ordered Mo₀.₅W₀.₅Se₂ (space group P3̄m1, #164), +2.4% [112̄0] uniaxial strain
functional: PBE+D3(BJ)
remark: doubtful
effective mass of electrons: 0.58 m0

h-BN (space group P63/mmc), at 0.5 GPa
functional: rev-vdW-DF2
computed minimum vertical band gap: 3.462 eV
experiment: BN (hexagonal (layered), P63/mmc): smallest direct gap 6.42 eV (film, 300 K, photocurrent excitation spectroscopy)